| Formula | Space group | Case | Theory | Remark | Result | experiment |
|---|---|---|---|---|---|---|
| Y2Co3IrP4 | P-4m2 | - | r2SCAN | - | Fermi-level DOS including spin-orbit effects 0.30 per eV per atom; cohesive energy Ec including the spin-orbit interaction 5.23 eV per atom | - |
| ScRh4Al3 | P4/mmm | - | r2SCAN | - | unscreened Drude ħω_p 4.02 eV; minimum unscreened plasma energy over polarizations 3.93 eV; lowest-energy plasmon 19.22 eV; opaque-surface solar absorptance α_sol 49 %; visible transmittance T_vis at a film thickness of 10 nm 26 %; width of the photon-energy range with hyperbolic dispersion 0.00 eV | - |
| Cr2MnGeN | I4/mcm | - | r2SCAN | - | magnetic polarization J 0.19 T; P(EF) 9 % | - |
| MgCrNi6 | P4/mmm | - | r2SCAN | - | T_MFA 413 K; θCW 413 K; width of the magnon spectrum 152 meV | - |
| RhGa2Al | Cmcm | - | r2SCAN | - | E_form -0.52 eV per atom | - |
| ZrTiIn2 | P4/mmm | - | r2SCAN | - | CIE L* 74; redness (a*) 1; CIELAB b* 3; chroma C* 3 | - |
| Fe2CoNi3 | Cmmm | - | r2SCAN | - | modulus of rigidity (G) 90.2 GPa; Young's modulus of elasticity 235 GPa; Poisson coefficient 0.31; mass per unit volume 8.72 g/cm^3; B 201 GPa; elastic anisotropy index Aᵁ 1.8 | - |
| Rb2PbI2Br2 | I4/mmm | - | r2SCAN+rVV10 shifted to the HSE06 gap | - | calculated onset energy in excess of the band gap Eg 0.00 eV; direct optical absorption onset E_onset at 10 μm⁻¹ 3.54 eV; direct absorption coefficient at 589 nm 0.00 per μm; ideal PCE at 0.5 μm absorber thickness (direct transitions only) 9.8 % | - |
| VRh4Zn2Ga | P4/mmm | - | r2SCAN | - | V 3d projected DOS at the Fermi level (states/eV per V atom) 0.80; Rh 4d projected DOS at the Fermi level (states/eV per Rh atom) 0.35; Zn 3d projected DOS at the Fermi level (states/eV per Zn atom) 0.005; Ga 4s projected DOS at the Fermi level (states/eV per Ga atom) 0.008; Ga 4p projected DOS at the Fermi level (states/eV per Ga atom) 0.082 | - |
| C5H4LiNO3S | P-1 | - | r2SCAN+rVV10 | - | compression modulus 20 GPa | - |
| La4SbAsS2 | P2/m | - | r2SCAN+rVV10 | - | S 3p-band center vs. EF (occupied states) -4.44 eV | - |
| Tm2Ni2Al | Immm | - | r2SCAN | - | abs. cross section per particle volume (small sphere in water, 400–700 nm) 19 μm²/μm³; abs. cross section per particle volume (small sphere in water, 700–1350 nm) 5.5 μm²/μm³ | - |
| LiTl2AgF8 | P-1 | - | r2SCAN shifted to the HSE06 gap | - | calculated onset energy in excess of the band gap Eg 0.12 eV; direct optical absorption onset E_onset at 10 μm⁻¹ 4.93 eV; direct absorption coefficient at 589 nm 4.6 per μm; ideal PCE at 0.5 μm absorber thickness (direct transitions only) 29.4 % | - |
| ScCoGa2 | Cmcm | - | r2SCAN | - | average volume of scandium atoms by Bader partitioning 11.2 Å³; average volume of cobalt atoms by Bader partitioning 15.7 Å³; average volume of gallium atoms by Bader partitioning 17.1 Å³ | - |
| Bi2SiO5 | C2/c | - | r2SCAN | - | B 44.3 GPa | Bi2SiO5 (monoclinic ferroelectric, Cc): bulk modulus 69 GPa (300 K, high-pressure synchrotron powder XRD) |
| V7C3 | Pnma | - | r2SCAN | - | V 3d projected DOS at the Fermi level (states/eV per V atom) 0.77; C 2p projected DOS at the Fermi level (states/eV per C atom) 0.077 | - |
| cubic SrTaO3 | - | - | r2SCAN | - | mean imaginary dielectric constant ε₂ due to interband transitions at wavelengths of 800 to 2500 nm 0.16 | - |
| HfIr2 | C2/m | - | r2SCAN | - | mean imaginary dielectric constant ε₂ due to interband transitions at wavelengths of 800 to 2500 nm 35 | - |
| YBiIrO6 | P-31c | - | r2SCAN | - | calculated bandgap 0.33 eV | - |
| KEuP4O12 | P21 | Mössbauer hyperfine parameters of 151Eu | r2SCAN | - | isomer shift at Eu nuclei (EuF3 standard) 1.3 mm/s | - |
| BaInCr2O8 | P-3 | - | r2SCAN+U | - | average volume of barium atoms by Bader partitioning 24.2 Å³; average volume of indium atoms by Bader partitioning 11.7 Å³; average volume of chromium atoms by Bader partitioning 7.5 Å³; average volume of oxygen atoms by Bader partitioning 16.6 Å³ | - |
| KErIn2Br6 | R3 | - | r2SCAN+rVV10 | - | NN Er–Br separation 2.74 Å; NN K–Br separation 3.13 Å; NN In–Br separation 3.23 Å | - |
| Sr2Rh4ZnGe3 | P-4m2 | - | r2SCAN | - | average Bader charge of Sr 1.39 e; average Bader charge of Rh -0.77 e; average Bader charge of Zn 0.26 e; average Bader charge of Ge 0.01 e | - |
| Ca2GaSbSe5 | Cmc21 | - | r2SCAN+rVV10 | - | calculated bandgap 1.05 eV | - |
| NpSb | P4/mmm | - | r2SCAN+rVV10 | - | CIE L* 74; redness (a*) -1; CIELAB b* -1; chroma C* 1 | - |
| B31 MnP | - | - | r2SCAN | - | unscreened Drude ħω_p 2.57 eV; lowest-energy plasmon 22.10 eV; opaque-surface solar absorptance α_sol 49 %; visible transmittance T_vis at a film thickness of 10 nm 24 %; mean imaginary dielectric constant ε₂ due to interband transitions at wavelengths of 800 to 2500 nm 30 | - |
| Pd12CuGa3 | P4/mmm | - | r2SCAN | - | unscreened Drude ħω_p 3.70 eV; minimum unscreened plasma energy over polarizations 3.45 eV; localized surface plasmon resonance quality factor −ε1/ε2 at 633 nm 0.38; opaque-surface solar absorptance α_sol 34 %; visible transmittance T_vis at a film thickness of 10 nm 22 %; width of the photon-energy range with hyperbolic dispersion 0.00 eV | - |
| CsPu(SO4)2 | R-3 | - | r2SCAN+U | - | average Bader charge of Cs 0.93 e; average Bader charge of Pu 2.32 e; average Bader charge of S 4.08 e; average Bader charge of O -1.43 e | - |
| Ca3Ir2Zn3 | Cmcm | - | r2SCAN | - | Ca 3d projected DOS at the Fermi level (states/eV per Ca atom) 0.27; Ir 5d projected DOS at the Fermi level (states/eV per Ir atom) 0.33; Zn 3d projected DOS at the Fermi level (states/eV per Zn atom) 0.008 | - |
| Ta5GaP2 | I4/mcm | - | r2SCAN | metallic, and in good metals electrons carry most of the heat | Pugh's ratio B/G 1.82; longitudinal sound velocity 5.24 km s⁻¹; transverse elastic wave velocity vt 2.95 km s⁻¹; Debye-averaged speed of sound 3.28 km s⁻¹; Debye temperature 391 K; minimum lattice thermal conductivity 0.99 W/mK | - |
| MgV3(SO4)6 | P1 | - | r2SCAN+U | - | average Bader charge of Mg 1.80 e; average Bader charge of V 2.18 e; average Bader charge of S 4.14 e; average Bader charge of O -1.38 e | - |
| LaOs2B2 | Fddd | - | r2SCAN | - | CIE L* 77; redness (a*) -3; CIELAB b* 9; chroma C* 9 | - |